Ta2TiBaO8 (No. 164); PBEsol (remark: doubtful); hole mass (harmonic mean over directions) 2.808 m_e
Sr2SbSnAs (P21/m); rMS-RPBEl; hole mass (harmonic mean over directions) 1.474 m_e
CdHe2TiF6 (No. 225); LDA (VWN) (remark: doubtful); hole mass (harmonic mean over directions) 1.078 m_e
InAlY2Cl8 (No. 2); rVV10; hole mass (harmonic mean over directions) 1.521 m_e; shear modulus (Hill average) 8.28 GPa; Young's modulus (Hill average) 21.92 GPa; Poisson's ratio (Hill average) 0.324
GaScLi2Se4 (No. 82); AM05 (remark: doubtful); hole mass (harmonic mean over directions) 1.308 m_e
Sr5Mg3Ge4 (P-43m); r2SCAN (remark: doubtful); hole mass (harmonic mean over directions) 1.451 m_e
As4SeS3Cl4 (No. 8); rVV10; hole mass (harmonic mean over directions) 1.728 m_e; highest zone-centre vibration of the computed cell 318.9 cm⁻¹
Pb4SSeTe2 (No. 166); r2SCAN+rVV10 (remark: doubtful); hole mass (harmonic mean over directions) 0.124 m_e
Zn3BeS3Se (No. 160); AM05; hole mass (harmonic mean over directions) 0.398 m_e
Sc3InAl2N6 (P3m1); PBEsol; hole mass (harmonic mean over directions) 0.534 m_e; shear modulus (Hill average) 144.4 GPa; Young's modulus (Hill average) 355.0 GPa; elastic constant C11 424.1 GPa; elastic constant C12 131.0 GPa
HgCd5Te6 (No. 156); LDA; hole mass (harmonic mean over directions) 0.103 m_e
Cu2MgSiSSe3 (No. 8); LDA; hole mass (harmonic mean over directions) 0.379 m_e
LuBa2PO6 (No. 225); PBEsol (remark: doubtful); hole mass (harmonic mean over directions) 1.847 m_e
TlNa2KBr3Cl (No. 6); SCAN; hole mass (harmonic mean over directions) 1.692 m_e
Zn2MgCl6 (No. 12); r2SCAN+D3(BJ) (remark: doubtful); hole mass (harmonic mean over directions) 1.526 m_e
Si6SnC2Ge3 (No. 42); HSE06; hole mass (harmonic mean over directions) 0.393 m_e; shear modulus (Hill average) 60.96 GPa; Young's modulus (Hill average) 151.9 GPa; highest zone-centre vibration of the computed cell 720.1 cm⁻¹; energy of mixing from Si2CGe and Si2SnGe in the Fmm2 structure 3.736 meV/atom; Poisson's ratio (Hill average) 0.246
Mg7S2Se3Te2 (No. 160); r2SCAN; hole mass (harmonic mean over directions) 0.528 m_e
CaSr2O3 (No. 164); OFR2; hole mass (harmonic mean over directions) 0.851 m_e
BiZnCaBaAs (No. 36); r2SCAN (remark: doubtful: the gap is so narrow that the bands may be inverted); hole mass (harmonic mean over directions) 0.234 m_e
Sr4Rb3KAs4 (No. 107); optPBE-vdW; hole mass (harmonic mean over directions) 0.866 m_e
2H-CuAlO2 (P63/mmc); SCAN (remark: doubtful); hole mass (harmonic mean over directions) 4.959 m_e; vs measured: CuAlO2 (delafossite 3R, R-3m): hole mass 0.9 m_e (single crystal, in the basal plane, 300 K, ARPES)
In6PAs5 (No. 21); r2SCAN (remark: doubtful: the gap is so narrow that the bands may be inverted); hole mass (harmonic mean over directions) 0.047 m_e
SiC3N4 (No. 6); r2SCAN+D3(BJ); hole mass (harmonic mean over directions) 0.702 m_e; highest zone-centre vibration of the computed cell 1265 cm⁻¹; energy of mixing from CN and SiN in the Pnnm structure 231.7 meV/atom
LuTeH (No. 187); TM; hole mass (harmonic mean over directions) 0.177 m_e